Calculated properties

* cubic lead(II) oxide (PbO) (space group Fm-3m, cubic), in the BaO lattice: PBEsol longitudinal speed of sound in a polycrystal 2.715 km/s, transverse speed of sound in a polycrystal 1.552 km/s, elastic Debye temperature 186.3 K
* Pt5LiAg2 (space group I4/mmm), -1.5% biaxial strain in the (001) plane: r2SCAN strain normal to the (001) plane 1.763 %
* monoclinic Al1 Cu3 In2 Pt6 (space group C2/m, monoclinic): PBEsol elastic Debye temperature 294.0 K
* cubic YOH (space group F-43m, cubic): vdW-DF3-opt1 theoretical smallest direct gap 4.063 eV
* trigonal Ge14 Pb1 Si1 (space group P3m1, trigonal): TASK density of states within about 0.4 eV of the Fermi level 0.065 states/eV per atom
* Ti2VPtN (space group P4/mmm), -1% biaxial strain in the (110) plane: r2SCAN density of states within about 0.2 eV of the Fermi level 0.554 states/eV per atom, energy relative to the unstrained cell 3.893 meV/atom, mean in-plane stress, positive in tension -4.777 GPa
* rhombohedral Ag1 La2 O6 Pd1 (space group R-3, rhombohedral): SOGGA density of states within about 0.2 eV of the Fermi level 0.736 states/eV per atom
* trigonal Al3 Cu2 (space group P-3m1, trigonal), [1-100] axis strained uniaxially by +2.4%: r2SCAN lattice constant a 4.161 Å, lattice constant c 4.981 Å, density 4.710 g/cm³, mean distance to the nearest neighbour 2.454 Å, shortest distance from Al to its first shell of neighbours 2.442 Å, longest distance from Al to its first shell of neighbours 3.039 Å [experiment: unstrained Al3 Cu2 (τ3, P-3m1): a = 4.106, c = 5.094 Å]
* hexagonal Pd1 Si1 Zr1 (space group P-62m, hexagonal): HSE06 theoretical band gap 0.00 eV
* α-BaCu2Se2: evGW@r2SCAN onset of strong absorption (10 per μm) 2.299 eV, reflectance at 589 nm 29.30 %, refractive index at 589 nm 3.314, extinction coefficient at 589 nm 0.373, refractive index at 193 nm 2.380, extinction coefficient at 193 nm 1.590
* PtAg3 (space group Pm-3m): r2SCAN bulk modulus 135 GPa
* USbTe (space group P4/nmm): PBEsol volume 26.6 Å³ per atom [experiment: volume 28.15 Å³/atom (diffraction)]
* trigonal Ba1 F6 Mn1 Zn1 (space group P312, trigonal): HSE06 lattice constant a 5.527 Å, lattice constant c 5.536 Å, density 4.213 g/cm³, mean distance to the nearest neighbour 2.123 Å
* tetragonal Fe7 N2 Tl1 (space group P4/mmm, tetragonal): PBEsol density 9.595 g/cm³, mean distance to the nearest neighbour 2.025 Å, lattice constant a 3.811 Å, lattice constant c 7.428 Å, mean distance from the Tl site to its 12 nearest neighbours 2.767 Å
* WCo2 (space group C2/m): r2SCAN lattice constant a 8.092 Å, lattice constant b 3.585 Å, lattice constant c 5.144 Å, density 14.06 g/cm³, mean distance to the nearest neighbour 2.491 Å, β of the conventional cell 107.3 °
* Mg3CdF8 (space group Cmmm), +3% biaxial strain in the (100) plane, other dimensions held: r2SCAN mean electron mass 0.59 electron masses